TaNb [Pm-3m], on the lattice of TaMo
functional: PBEsol
electrical resistivity at 300 K: 10.9 μΩ-cm
experimental value: unstrained Nb0.5Ta0.5 (alloy, Im-3m): resistivity = 16.66 μΩ cm (300 K, drawn wire)

face-centered cubic aluminum, under biaxial strain of +0.8% in the (111) plane
functional: PBEsol
electrical resistivity at 300 K: 2.4 μΩ-cm
experimental value: unstrained Al (Fm-3m): resistivity = 2.8 μΩ cm (bulk)

CaNi2P2 [I4/mmm]
functional: PBEsol
electrical resistivity at 300 K: 12.4 μΩ-cm

perovskite-type BRh$_3$Sc
functional: r2SCAN
electrical resistivity at 300 K: 27.9 μΩ-cm

HfRh3 [Pm-3m], -2.4% biaxial strain in the (001) plane
functional: PBEsol
electrical resistivity at 300 K: 10.6 μΩ-cm

HfZn$_3$ [Fm$\bar{3}$m, #225]
functional: PBEsol
electrical resistivity at 300 K: 21.4 μΩ-cm

rutile-type osmium dioxide
functional: PBEsol
electrical resistivity at 300 K: 30.3 μΩ-cm
experimental value: resistivity = 60 μΩ cm (single crystal, 300 K, approximate)

N$_2$ScZr [P4/mmm, #123], (1+1) SL
functional: PBEsol
remark: doubtful
electrical resistivity at 300 K: 9.9 μΩ-cm

diyttrium carbide [R$\bar{3}$m, #166], +1.5% [0001] uniaxial strain
functional: PBEsol
electrical resistivity at 300 K: 46.0 μΩ-cm
experimental value: unstrained Y2C (R-3m): resistivity = 217 μΩ cm (polycrystal, 300 K)

rock salt zirconium nitride [Fm$\bar{3}$m, #225], (001) biaxial strain, ε$_∥$ = -3%, ε$_⊥$ = 0
functional: PBEsol
electrical resistivity at 300 K: 8.9 μΩ-cm
experimental value: unstrained ZrN (Fm-3m): resistivity = 20 μΩ cm (ceramic)

CMo$_2$NTa$_2$ [I$\bar{4}$m2, #119]
functional: PBEsol
electrical resistivity at 300 K: 28.0 μΩ-cm

AlB2-type hafnium diboride [P6/mmm, #191], at 7.5 gigapascals
functional: r2SCAN
electrical resistivity at 300 K: 4.5 μΩ-cm
experimental value: HfB2 (P6/mmm) at ambient pressure: resistivity = 11 μΩ cm

diniobium carbide [P$\bar{3}$m1, #164]
functional: r2SCAN
electrical resistivity at 300 K: 22.9 μΩ-cm
experimental value: Nb2C (hcp, P63/mmc): resistivity = 65 μΩ cm (298 K)

fcc Ir [Fm-3m], at 5 GPa
functional: r2SCAN
electrical resistivity at 300 K: 4.4 μΩ-cm
experimental value: Ir (Fm-3m) at ambient pressure: resistivity = 5.3 μΩ cm (293 K)

lanthanum monotelluride [P6$_3$/mmc, #194]
functional: PBEsol
electrical resistivity at 300 K: 42.2 μΩ-cm
experimental value: LaTe (NaCl type, Fm-3m): resistivity = 50 μΩ cm

C15 TaV2 [Fd-3m], +2% biaxial strain in the (001) plane
functional: PBEsol
electrical resistivity at 300 K: 83.3 μΩ-cm

NaCl-type hafnium carbide
functional: PBEsol
electrical resistivity at 300 K: 13.4 μΩ-cm
experimental value: resistivity = 40 μΩ cm (cubic, 293 K)

Ru2GeHf [P4/mmm]
functional: r2SCAN
electrical resistivity at 300 K: 31.2 μΩ-cm

N$_2$NbTi [P$\bar{6}$m2, #187]
functional: r2SCAN
remark: doubtful
electrical resistivity at 300 K: 67.4 μΩ-cm

WC-type molybdenum phosphide
functional: r2SCAN
electrical resistivity at 300 K: 11.1 μΩ-cm

YTiSn [P4/nmm]
functional: PBEsol
electrical resistivity at 300 K: 61.1 μΩ-cm

MoCoCu2 [P4mm]
functional: PBEsol
electrical resistivity at 300 K: 20.7 μΩ-cm

InPd [Pm$\bar{3}$m, #221]
functional: r2SCAN
electrical resistivity at 300 K: 10.6 μΩ-cm

KS$_2$Ti [P$\bar{3}$m1, #164]
functional: PBEsol
remark: doubtful
electrical resistivity at 300 K: 168.3 μΩ-cm